{"compound": "rock-salt CaTe", "space_group": "Fm-3m", "system": "at 1 GPa", "measured": "CaTe (Fm-3m) at ambient pressure: optical gap = 4.1 eV", "method": "PBE", "calculated band gap [eV]": 1.4}
{"compound": "CsCl-type CaCd", "method": "r2SCAN", "volume [Å³/atom]": 28}
{"compound": "InAl3P4", "space_group": "No. 121", "method": "HSE06@PBE", "calculated smallest direct gap [eV]": 2.392}
{"compound": "C15 ZrW2", "method": "r2SCAN", "phonon-limited resistivity at 300 K [μΩ cm]": 11}
{"compound": "zinc-blende SiGe", "system": "-1% equibiaxial strain in (001)", "method": "LDA", "volume [Å³/atom]": 20}
{"compound": "2H-ZnS", "method": "LDA (VWN)", "remark": "doubtful: it includes the strain energy of another functional's geometry", "energy relative to the zinc blende structure [meV/atom]": 2.61}
{"compound": "B2AsSb", "space_group": "No. 160", "system": "-3% [0001] uniaxial strain", "method": "r2SCAN", "hole mass (harmonic mean over directions) [m_e]": 0.223, "energy relative to the unstrained cell [meV/atom]": 13.48, "uniaxial stress, positive in tension [GPa]": -9.098}
{"compound": "TiSiC2", "space_group": "No. 156", "method": "PBEsol", "remark": "without LO-TO splitting", "top optical phonon [cm-1]": 721}
{"compound": "AuAgLi2", "space_group": "No. 225", "method": "PBEsol", "density of states within about 0.2 eV of the Fermi level [states/eV per atom]": 0.269, "mean Fermi velocity [10⁵ m/s]": 9.804, "shear modulus (Hill average) [GPa]": 15.82, "Young's modulus (Hill average) [GPa]": 43.68, "elastic constant C11 [GPa]": 63.96, "elastic constant C12 [GPa]": 59.20}
{"compound": "half-Heusler HfPtGe", "space_group": "No. 216", "system": "+1% equibiaxial strain in (110)", "method": "r2SCAN", "calculated band gap [eV]": 1.2}
{"compound": "GaBAs2", "space_group": "No. 115", "system": "-1.2% equibiaxial strain in (001)", "method": "PBE", "energy relative to the unstrained cell [meV/atom]": 3.369, "mean in-plane stress, positive in tension [GPa]": -2.135}
{"compound": "zinc-blende CdTe", "space_group": "F-43m", "measured": "band gap = 1.45 eV (298 K)", "method": "PW91", "calculated band gap [eV]": 0.7}
{"compound": "PbPtSeTe", "space_group": "No. 160", "method": "PET-OMAD-S (machine-learned potential)", "energy of formation [eV/atom]": -0.2}
{"compound": "fluorite-type CoSi2", "space_group": "No. 225", "system": "-2% [001] uniaxial strain", "measured": "unstrained CoSi2 (Fm-3m): resistivity = 15 μΩ cm (single crystal, 298 K, high residual resistivity from defects)", "method": "PBEsol", "phonon-limited resistivity at 300 K [μΩ cm]": 9}
{"compound": "Hf2TiZrN4", "space_group": "I-4m2", "system": "on the lattice of Hf2TiNbN4", "method": "PBEsol", "resistivity from phonons at 300 K (in the basal plane) [μΩ cm]": 14.18, "resistivity from phonons at 300 K (along c) [μΩ cm]": 17.74, "electron-phonon coupling constant λ": 0.729, "electrons' mean free path at 300 K [nm]": 4.782}
{"compound": "GaAl2BN4", "space_group": "No. 121", "method": "PET-MAD-S 1.6 (machine-learned potential)", "volume [Å³/atom]": 9}
{"compound": "Nb2MoCN2", "space_group": "P3m1", "method": "PBEsol", "calculated band gap [eV]": 0.0}
{"compound": "cubic BAs", "system": "at 12 gigapascals", "measured": "BAs (F-43m) at ambient pressure: volume = 13.63 Å³/atom (diffraction)", "method": "PBE+D3(BJ)", "volume [Å³/atom]": 13}
{"compound": "Ca4Se3O", "space_group": "No. 221", "method": "HSE06@PBE", "calculated band gap [eV]": 3.4}
{"compound": "Pt2Si", "space_group": "No. 139", "system": "+1.5% [100] uniaxial strain", "measured": "unstrained Pt2Si (I4/mmm): volume = 15.49 Å³/atom (diffraction)", "method": "PBEsol", "volume [Å³/atom]": 15}
{"compound": "TaP", "space_group": "No. 187", "method": "SCAN", "volume [Å³/atom]": 16}
{"compound": "sphalerite-type CdSe", "system": "+0.5% equibiaxial strain in (001)", "measured": "unstrained CdSe (P63mc): hole mass = 0.6 m_e (density-of-states)", "method": "RPBE", "hole mass (harmonic mean over directions) [m_e]": 0.166, "energy relative to the unstrained cell [meV/atom]": 0.117, "mean in-plane stress, positive in tension [GPa]": 0.201}
{"compound": "B3 ZnO", "system": "at 10 gigapascals", "measured": "ZnO (P63mc) at ambient pressure: electron mass = 0.27 m_e (mean value)", "method": "PBEsol", "mean electron mass [m_e]": 0.13}
{"compound": "hcp Ti", "system": "+1.6% equibiaxial strain in (0001)", "method": "MEAM (force field)", "energy relative to the unstrained cell [meV/atom]": 5.056, "mean in-plane stress, positive in tension [GPa]": 2.782}
{"compound": "CsCl-type LiMg", "method": "PBE", "volume [Å³/atom]": 20}
{"compound": "InGaN2", "space_group": "No. 156", "measured": "In0.5Ga0.5N (alloy, wurtzite, P63mc): band gap = 1.75 eV (film, 295 K, optical absorption)", "method": "HSE06@PBE", "calculated band gap [eV]": 1.4}
{"compound": "LuNi2B2C", "space_group": "No. 139", "measured": "plasma energy = 4 eV (quoted from Bommeli et al. 1997), plasma energy = 3.3 eV (in the basal plane, infrared reflectance)", "method": "PBEsol", "density of states within about 0.2 eV of the Fermi level [states/eV per atom]": 0.477, "Drude plasma energy (mean over directions) [eV]": 4.676, "Drude plasma energy (in the basal plane) [eV]": 4.748, "Drude plasma energy (along c) [eV]": 4.529, "resistivity times mean free path, ρλ (mean over directions) [10⁻¹⁶ Ω m²]": 9.781, "resistivity times mean free path, ρλ (in the basal plane) [10⁻¹⁶ Ω m²]": 9.662}
{"compound": "K7LiS4", "space_group": "No. 215", "method": "PBEsol", "hole mass (harmonic mean over directions) [m_e]": 3.082, "highest zone-centre vibration of the computed cell [cm⁻¹]": 205.7}
{"compound": "half-Heusler LiInSi", "method": "MS2", "calculated smallest direct gap [eV]": 1.030}
{"compound": "SrGaSnH", "space_group": "No. 156", "system": "+0.8% equibiaxial strain in (0001)", "method": "PBE+D3(BJ)", "energy relative to the unstrained cell [meV/atom]": 1.098, "mean in-plane stress, positive in tension [GPa]": 0.951}
{"compound": "Nb2CP", "space_group": "No. 194", "method": "PBE", "density of states within about 0.2 eV of the Fermi level [states/eV per atom]": 0.316}
{"compound": "antifluorite Na2S", "space_group": "No. 225", "measured": "volume = 23.39 Å³/atom (diffraction)", "method": "PBEsol", "volume [Å³/atom]": 23}